| compound | space group | functional | remark | result | observed |
|---|---|---|---|---|---|
| AlAs(110)/SrMg2Sb2(0001) heterojunction | - | r2SCAN+rVV10 with HSE06 band edges | - | valence band offset E_v(AlAs) − E_v(SrMg2Sb2) -0.71 eV; conduction band offset E_c(AlAs) − E_c(SrMg2Sb2) -0.02 eV | - |
| Ni2Ga3 on c-BN(110) | - | r2SCAN with HSE06 band edges | this method failed its lab check | n-type Schottky barrier 2.56 eV; p-type Schottky barrier 3.22 eV | - |
| crystalline Mo3TiC4 electrode on Al2O3, with 4.5 O/nm² at the interface | - | r2SCAN | a learned potential made the glass | workfunction of the detached gate metal 5.099 eV | - |
| CaSnO3 | Pnma | dielectric-dependent hybrid r2SCAN | - | computed E_g^SOC 5.44 eV | band gap = 4.4 eV (powder, diffuse reflectance) |
| Fm-3m BaTe(100) on I-43d Bi4Si3O12(100) | - | r2SCAN+rVV10 | - | interface separation energy 0.71 J m⁻²; d_min (film–substrate) 2.48 Å; dipole-induced potential shift at the interface -0.59 eV | - |
| BiInO3(100)/GaAs(110) heterojunction | - | r2SCAN+rVV10 with HSE06 band edges | - | valence band offset E_v(BiInO3) − E_v(GaAs) -1.95 eV | - |
| Bi2In4S9(100) with a TiSi2(010) (Cmcm) overlayer | - | r2SCAN+rVV10 | - | d_min (film–substrate) 2.26 Å; dipole-induced potential shift at the interface -1.67 eV | - |
| CuInSe2(110)/BaZnF4(010) heterojunction | - | r2SCAN+rVV10 with HSE06 band edges | - | valence band offset E_v(CuInSe2) − E_v(BaZnF4) 4.50 eV; conduction band offset E_c(CuInSe2) − E_c(BaZnF4) -1.92 eV | - |